crystal	space group	system	measured	functional	remark	result
InB4N5	Imm2	-	-	GFN1-xTB (tight binding)	doubtful: it relaxed to a cell whose proportions differ from the given one's by over 8%; without LO-TO splitting	highest zone-center phonon 1035 cm⁻¹
trigonal PtAuBi2	P-3m1	-	-	DFT (PBEsol)	-	volume 23.9 Å³ per atom
Al2PAs	Pmn21	-	-	GFN1-xTB (tight binding)	without LO-TO splitting	highest zone-center phonon 422 cm⁻¹
triclinic HfZrPdS6	P1	-	-	DFT (r2SCAN)	-	electron effective mass 0.63 electron masses
CoAu4Mg3	I4/mmm	-	-	DFT (PBEsol)	-	magnetic moment 0.20 μB per atom
monoclinic Mg2SOCl2	C2	-	-	HSE06+D3	-	density 2.446 g/cm³; mean distance to the nearest neighbour 2.063 Å; lattice constant a 6.347 Å; lattice constant b 4.077 Å; lattice constant c 8.793 Å; β of the conventional cell 90.90 °
hexagonal Co2Sn3	P63/mmc	-	-	DFT (PBEsol)	-	formation energy -0.09 eV per atom
rhombohedral magnesium telluride	R-3m	-	MgTe (P63mc): volume = 33.00 Å³/atom (diffraction)	PET-OMAD-S+D3(BJ) (machine-learned potential)	-	volume 29.9 Å³ per atom
monoclinic Ti2Co2SiGe	P21/m	8 GPa	-	DFT (PBEsol)	-	volume 12.5 Å³ per atom
Ba4C2N4Br2ICl	P1	-	-	MACE-MPA-0 (machine-learned potential)	-	formation energy -1.53 eV per atom
Pb4MnSe2Te3	I4mm	-	-	DFT (PBEsol)	not the ground state	magnetic moment 0.50 μB per atom
NbMnC	P-62m	on the lattice of HfMnC	-	DFT (PBEsol)	-	density of states within about 0.2 eV of the Fermi level 0.674 states/eV per atom
RbCdInI4Br2	C2	+1.5% biaxial strain in the (001) plane	-	DD-RSH-CAM	-	calculated smallest direct gap 4.104 eV
rhombohedral CrHgO2	R-3m	FM configuration	-	DFT (LDA)	-	density of states within about 0.4 eV of the Fermi level 0.508 states/eV per atom; spin polarisation near the Fermi level 84.46 %; largest spin moment on one atom 2.291 μB
MnFe4Pt3Pd4	Pmmm	-	-	v2-sregTM	not the ground state	magnetic moment 1.54 μB per atom
cubic ordered W0.5Mo0.5	Fd-3m	-	-	PBEsol+SOC	-	density of states within about 0.2 eV of the Fermi level 0.543 states/eV per atom